When a sheet of ordered In0.5Ga0.5Se is calculated with r²SCAN+D3(BJ) (remark: doubtful: it includes the strain energy of another functional's geometry), the energy of formation is -0.59 eV per atom. When CuAu-ordered Al0.5Ga0.5N ((1+1) SL) is calculated with DFT (PBEsol), the volume is 10.9 Å³ per atom. As measured, BiOCl (P4/nmm) has a volume of 18.52 Å³/atom (diffraction). We ran TPSS on tetragonal BiOCl [P4/nmm] and found that its volume is 19.5 Å³ per atom. When tetragonal ordered Zn0.5Cd0.5O [P-4m2] is calculated with DFT (PBEsol), the lattice constant a is 3.366 Å, the lattice constant c is 4.906 Å, the density is 6.268 g/cm³, the mean distance to the nearest neighbour is 2.036 Å and the mean distance from Zn to its 4 nearest neighbours is 1.985 Å. As measured, SnO2 (P42/mnm) has a volume of 11.92 Å³/atom (diffraction). When cassiterite (SnO2) is calculated with DFT (r2SCAN), the volume is 12.1 Å³ per atom. When trigonal W2Ta2S3Te3Se2 [P3m1] is calculated with vdW-DF, the theoretical band gap is 0.00 eV. When Rb2Li2SeS [P21/m] (4 + 4 superlattice) is calculated with PET-OMat-S (machine-learned potential), the volume is 25.7 Å³ per atom. We ran HSE06@PBE on a sheet of CaCl2 (bilayer, parallel stacking, Cl over Cl) and found that its ionization potential is 9.07 eV. When a sheet of ZrS2 is calculated with hybrid DFT (HSE06), the ionization potential is 7.05 eV. We ran DFT (PBEsol) on NiTa2 [Fm-3m] and found that its density of states within about 0.4 eV of the Fermi level is 1.225 states/eV per atom. We ran SevenNet-0 (machine-learned potential) on triclinic FeCoPdPtB4 [P1] ((2+2) SL) (remark: doubtful: it relaxed to a cell whose proportions differ from the given one's by over 8%) and found that its energy of formation is -0.26 eV per atom. We ran PBE+D3(BJ) on a sheet of Zn2PI (two layers, parallel, I over P) (remark: doubtful) and found that its electron affinity is 3.68 eV. When monoclinic Hf3ZrC2N2 [Pm] is calculated with DFT (PBEsol), the density of states within about 0.4 eV of the Fermi level is 0.234 states/eV per atom. When tetragonal NiPd [P4/nmm] ((2+2) SL) is calculated with DFT (PBE), the net moment is 0.48 μB per atom. When CdHg2Zn3S6 [Cm] is calculated with DFT (r2SCAN), the density is 5.534 g/cm³, the mean distance to the nearest neighbour is 2.386 Å, the lattice constant a is 6.878 Å, the lattice constant b is 11.92 Å, the lattice constant c is 6.990 Å and the β of the conventional cell is 109.1 °. We ran EAM (force field) on hexagonal ordered W0.5Mo0.5Co3 [P-6m2] and found that its volume is 12.2 Å³ per atom.